DFT results

formula, symmetry, case, experimental value, method, remark, result
GeSi2C3, Cm, +1% biaxial strain in the (001) plane, -, HSE03, -, computed minimum vertical band gap 2.368 eV
BaMgBiH, P3m1, -, -, MACE-MPA-0 (machine-learned potential), -, VRH shear modulus G 18.93 GPa; Hill Young's modulus E_H 46.58 GPa; C11 65.99 GPa; C12 25.31 GPa; C13 16.13 GPa; C33 32.10 GPa
Li₂BaCaSb₂ (lithium barium calcium antimonide), P3̄m1, -, -, HSE, -, lowest Γ-point phonon frequency excluding acoustic modes (imaginary reported as negative) 71.08 cm-1
Fe-Ni-Zn compound FeNiZn₂, P4/mmm, -, -, PBEsol+SOC, -, computed bandgap 0.00 eV
Au₂In₂BiSb (gold indium bismuth antimonide), P4̄m2, +3% biaxial strain in the (001) plane, -, DFT-LDA, doubtful, strain energy per atom 14.04 meV per atom
CoFBr, P2₁/m, on the lattice of CoFCl, -, PBEsol+DMFT, -, long-time d-shell moment in the paramagnet (maximum over sites) 2.899 μ_B; largest instantaneous d-shell magnetic moment 2.917 μ_B
Ga2GeTe, I-42d, -, -, r²SCAN, -, mean atomic volume 26.5 A^3/atom
MgCd3Rh4Ge2, Cm, -, -, WC, doubtful: it includes the strain energy of another functional's geometry, ΔH_mix relative to Mg₂Rh₂Ge (Immm) and Cd₂Rh₂Ge (Immm) -5.949 meV per atom
Y₂ZnSi (yttrium zinc silicide), Amm2, -, -, r2SCAN+SOC, -, density of states N(E) averaged over approximately E_F ± 0.2 eV 0.846 states/eV per atom; average Fermi velocity 2.542 10⁵ m/s
Y-Ir-Cu compound Y₂Ir₂Cu, Immm, -4.5% uniaxial strain along [010], -, MACE-MPA-0 (machine-learned potential), without LO-TO splitting, ω_max(Γ) 196 cm-1
delafossite InAgO₂, -, +2.4% uniaxial strain along [1-100], "unstrained InAgO2 (3-layer polytype, R-3m): band gap 2.1 eV (powder, diffuse reflectance)", GGA-PBEsol, -, computed bandgap 0.23 eV
Ag-Cu-Al compound AgCu₂Al, Pmm2, -, -, r²SCAN, -, mean atomic volume 13.7 A^3/atom